Simulation summary

We ran DFT-PBEsol on Zr₃HfO₈ (Pmm2) and found that its mean atomic volume is 11.0 A^3/atom.

We ran DFT-PBEsol on Ca₃PdGa₃Ge₂ (P-62m) (+2% biaxial strain in the (0001) plane) and found that its mean atomic volume is 20.3 A^3/atom.

We ran DFT-HSE06 on RuNiAg2Al6 (Amm2) and found that its computed band gap is 0.00 eV.

We ran SevenNet-l3i5+D3(BJ) (machine-learned potential) on TiSnZrS₃Se₃ (R3) and found that its K0 is 37 GPa.

We ran r2SCAN+rVV10+SOC on C10H6S2 (P-1) (remark: doubtful) and found that its harmonic average of the effective mass of holes over crystal directions is 3.242 m_0.

When CrWO₄ (P-1) is calculated with DFT-PBEsol, the mean atomic volume is 10.3 A^3/atom.

When Ti₃CrSi₄ (R-3m) is calculated with DFT-PBEsol, the computed band gap is 0.00 eV.

When SrCaO₂ (R-3m) (-2% biaxial strain in the (0001) plane) is calculated with DFT-HSE06, the electron band mass is 0.51 m_0.

We ran DFT (LDA) on VC (Cmcm) (on the lattice of VB) and found that its computed band gap is 0.00 eV. In the lab, unstrained VC (NaCl type, Fm-3m) shows a band gap of 0 eV (a metal, no gap).

We ran AM05 on IrNi₈ (I4/mmm) and found that its N(E) within ~0.2 eV of EF is 1.561 states/eV per atom, its spin polarization near EF is -58.28 % and its highest spin magnetic moment among all atomic sites is 0.719 μB.

When Fe₆In₂N (Fm-3m) is calculated with PBEsol+SOC, the highest spin magnetic moment among all atomic sites is 1.733 μB and the largest orbital moment magnitude on any atom is 0.071 μB.

We ran DFT-PBEsol on BaSrYTaO₆ (I-4) (remark: doubtful) and found that its harmonic average of the effective mass of holes over crystal directions is 3.510 m_0.

We ran PET-OMat-S (machine-learned potential) on Cr₈Sn (I4/mmm) and found that its mean atomic volume is 12.8 A^3/atom.

We ran HSE12s on V₂Ru₃Ir₃ (R-3m) (+1.8% shear strain between [0001] and [11-20]) (remark: doubtful: the k-mesh, or the interpolation on it, may be too coarse) and found that its N(E) within ~0.2 eV of EF is 0.664 states/eV per atom.

When RbCrTe₂O₈ (P-3) is calculated with DFT-r2SCAN, the electron band mass is 0.61 m_0.

When Sr₂CoPO₆ (Fm-3m) is calculated with DFT-PBEsol, the K0 is 176 GPa.

When Ga₄NP₃ (P3m1) (+1% uniaxial strain along [1-100]) is calculated with DFT-r2SCAN, the reflectance (589 nm) is 27.64 %, the real part of the complex refractive index at 589 nm is 3.206, the extinction coefficient k at 589 nm is 0.181, the real part of the complex refractive index at 193 nm is 1.885 and the extinction coefficient k at 193 nm is 2.779.

When Mg₄SiGe₃N₈ (P-4) is calculated with DFT-PBEsol, the electron band mass is 0.26 m_0.

When Mn₃Pt (Pm-3m) is calculated with DFT-r2SCAN (remark: not the ground state), the N(E) within ~0.2 eV of EF is 0.751 states/eV per atom, the mean carrier speed at the Fermi energy is 3.376 10⁵ m/s, the spin polarization near EF is -61.86 % and the highest spin magnetic moment among all atomic sites is 3.929 μB. In experiments on it, the ordered moment is 3 μB (for Mn, give or take 0.3, at 77 K, by neutron diffraction, on a powder).

When CuAuLi₈ (I4₁/a) (-1% biaxial strain in the (001) plane) is calculated with LDA+SOC, the mean atomic volume is 14.4 A^3/atom.

We ran DFT-PBEsol on TiTaNb₂W₄ (C2/m) and found that its N(E) within ~0.2 eV of EF is 0.974 states/eV per atom.

When Cd₂Cu₄S₅Se (P3m1) is calculated with DFT-r2SCAN, the mass per unit volume is 4.946 g cm⁻³, the average nearest-neighbor distance ⟨dNN⟩ is 2.326 Å, the cell length a is 3.803 Å, the c-axis length is 19.25 Å and the mean Cu-site bond distance (CN = 4) is 2.287 Å.

When Hf2PtNiGe2 (R3m) (on the lattice of Ti2PtNiGe2) is calculated with MACE-MPA-0 (machine-learned potential), the elastic stiffness coefficient c44 is 73.28 GPa, the νH is 0.365, the longitudinal wave speed cL in a polycrystal is 5.269 km s⁻¹, the polycrystalline transverse sound velocity is 2.426 km s⁻¹ and the θD from the mean sound velocity is 318.4 K.

When Ga₃Al₅As₈ (Cm) (+1.5% uniaxial strain along [001]) is calculated with DFT-r2SCAN, the cell length a is 13.92 Å, the b-axis length is 7.990 Å, the c-axis length is 7.052 Å, the mass per unit volume is 4.255 g cm⁻³, the average nearest-neighbor distance ⟨dNN⟩ is 2.458 Å and the shortest center-to-vertex distance in the Al coordination polyhedron is 2.453 Å.